Calculated properties

When Zr2SnBaO6 [Pmm2, orthorhombic] is calculated with AM05, the electron effective mass is 0.80 electron masses.

When CdSn2SeTe2 [P3m1, trigonal] (with the lattice vectors of Sn2GeSeTe2) is calculated with r²SCAN (remark: doubtful), the density of states within about 0.2 eV of the Fermi level is 0.081 states/eV per atom.

When SnF2Br2 [Cmmm, orthorhombic] ((010) in-plane biaxial strain of +2.4%) is calculated with rVV10, the volume is 29.3 Å³ per atom.

When MoTiCaO6 [P312, trigonal] is calculated with LAK (remark: doubtful), the hole mass (harmonic mean over directions) is 2.066 m_e.

We ran GGA-PBE on TiSi2C3 [P3m1, trigonal] ((0001) in-plane biaxial strain of -1.5%) and found that its electron effective mass is 0.58 electron masses.

When MoWCo2O8 [P2, monoclinic] (-2.4% [100] uniaxial strain) is calculated with GGA-PBE, the volume is 10.9 Å³ per atom.

We ran PET-OMAD-S (machine-learned potential) on Al5Mg2 [C2/m, monoclinic] and found that its formation energy is 0.03 eV per atom.

We ran PBE+D3(BJ) on a free-standing 2D crystal of ordered SnSe1.5Te0.5 (with the lattice vectors of Pt2Se3Te) and found that its mean distance to the nearest neighbour is 2.757 Å, its height between the outermost atoms is 9.700 Å and its mean distance from the Sn site to its 6 nearest neighbours is 2.773 Å.

We ran DFT-LDA on Sn3Pb4Se7 [R-3m, rhombohedral] ((0001) in-plane biaxial strain of -2%) and found that its energy relative to the unstrained cell is 5.338 meV/atom and its mean in-plane stress, positive in tension is -1.514 GPa.

We ran GGA-PBE on Ni2Pd5Co3 [P3m1, trigonal] (-1.5% [11-20] uniaxial strain) and found that its volume is 13.3 Å³ per atom.

When InScGa6N8 [R-3m, rhombohedral] is calculated with SevenNet-0+D3(BJ) (machine-learned potential), the shear modulus (Hill average) is 84.42 GPa, the Young's modulus (Hill average) is 222.7 GPa, the elastic constant C11 is 341.2 GPa, the elastic constant C12 is 145.9 GPa, the elastic constant C13 is 113.7 GPa and the elastic constant C33 is 419.5 GPa.

We ran MACE-MPA-0+D3(BJ) (machine-learned potential) on ZnSnO3 [C2/m] (+3.6% uniaxial strain along [010]) and found that its energy relative to the unstrained cell is 9.444 meV/atom and its uniaxial stress, positive in tension is 6.705 GPa.

When MnBaO3 [P63mc, hexagonal] ((0001) in-plane biaxial strain of +1.5%) is calculated with PBEsol+U, the largest spin moment on one atom is 2.719 μB. Measurements on unstrained MnBaO3 (hexagonal, P63/mmc) find an ordered moment of 3 μB (for Mn, 1.8 K).

We ran SevenNet-l3i5+D3(BJ) (machine-learned potential) on In4TeSeS2 [P3m1, trigonal] and found that its shear modulus (Hill average) is 10.92 GPa, its Young's modulus (Hill average) is 29.27 GPa, its elastic constant C11 is 58.63 GPa, its elastic constant C12 is 30.47 GPa, its elastic constant C13 is 18.12 GPa and its elastic constant C33 is 36.43 GPa.

We ran GGA-PBEsol on MnTe [P63/mmc, hexagonal] ((0001) in-plane biaxial strain of +1.2%) and found that its volume is 22.4 Å³ per atom. Experimentally, unstrained MnTe (Fm-3m) has a volume of 26.73 Å³/atom (diffraction).

When BiBr3 [C2/m, monoclinic] is calculated with HSE06@PBE, the computed smallest direct gap is 3.421 eV.